Calculated properties

Y2CuS in No. 63 | r²SCAN | bulk modulus: 85 GPa
TaNbSe in No. 129 | r2SCAN+rVV10 | density: 10.38 g/cm³ | energy above competing phases: -11 meV/atom | cohesive energy: 6.56 eV/atom | states at Fermi level: 0.57 per eV per atom
Ag2Te2S in No. 12 | r2SCAN+rVV10 | net moment: 0.00 μB per atom
(10-1) Bi5Rh2O12 surface in No. 12 | r²SCAN | work function: 4.75 eV
Au5Si2 in No. 63 | r²SCAN | energy of formation: 0.14 eV per atom
Zr2NiAl3 in No. 166 | GGA-PBEsol | volume: 16.3 Å³ per atom
CaDy3Mn4Si4 in P4mm | r²SCAN | energy of formation: -0.61 eV per atom
Cu4TiSe4 in No. 121 | r2SCAN+rVV10 | calculated band gap: 1.41 eV [experiment: Cu4TiSe4 (cubic, sulvanite-related 2x2x2 superstructure, F-43c): band gap 1.15 eV (film, spectroscopic ellipsometry)]
TaMo7 in No. 229, spin-orbit: if heavy | the Boltzmann equation for a metal (on r2SCAN's electron-phonon coupling, with PBEsol's spin-orbit correction) | phonon-limited resistivity at 300 K in r2SCAN, with any correction for spin-orbit coupling: 5.08 μΩ cm | phonon-limited resistivity at 300 K along the best direction in r2SCAN, with any correction for spin-orbit coupling: 5.08 μΩ cm | ratio of the highest to the lowest resistivity by direction in r2SCAN, with any correction for spin-orbit coupling: 1.00 | mean free path of electrons at 300 K in r2SCAN, with any correction for spin-orbit coupling: 16.6 nm | Drude lifetime of the electrons at 300 K in r2SCAN, with any correction for spin-orbit coupling: 16.2 fs | resistivity at 300 K of a square wire 8 nm wide in r2SCAN, with any correction for spin-orbit coupling: 15.5 μΩ cm
Ca3Sn2O7 in No. 36 | an independent-particle absorption spectrum (r2SCAN, shifted to HSE06's gap) | calculated height of the onset of absorption above the band gap: 0.20 eV | birefringence at 589 nm: 0.006 | refractive index at 589 nm: 1.91
(21-31) Ni2Ga surface in No. 194, no spin | r²SCAN | surface energy: 1.98 J/m²
PbSe3 in P21/m | r2SCAN+rVV10 | net moment: 0.00 μB per atom
In3AlP4 in I-42m | r2SCAN+rVV10 | volume: 24.1 Å³ per atom
(11-20) La2MgMnO6 surface in No. 148 | r²SCAN | surface energy: 1.33 J/m²
Ni2PtGa in No. 123 | Meep, on r2SCAN | wire-grid extinction ratio at 365 nm: 24.2 dB | wire-grid transmittance at 365 nm: 66 %
ScTi3N4 in No. 221 | phonons alone in PBEsol, at 300 K | mean free path of electrons at 300 K: 4.9 nm
MgHg2CdS4 in No. 121 | r²SCAN | volume: 25.0 Å³ per atom
Ca3MgO4 in No. 65 | r²SCAN | net moment: 0.00 μB per atom
Zn2TaN3 in No. 36 | r²SCAN | density: 7.78 g/cm³ | energy above competing phases: -107 meV/atom | cohesive energy: 4.90 eV/atom
Mg2Rh5SiB2 in No. 127 | isotropic Eliashberg theory in r2SCAN | superconducting temperature by isotropic Eliashberg theory: 0.0 K
La3RuIn in No. 63 | r²SCAN | net moment: 0.00 μB per atom
FeN in No. 216 | r²SCAN | energy of formation: -0.16 eV per atom
DyAlO3 perovskite | r²SCAN | electronic permittivity: 3.86
Ho6OsO12 in No. 148 | r²SCAN (remark: 4f moments left out; the magnetic order is undecided) | net moment: 0.11 μB per atom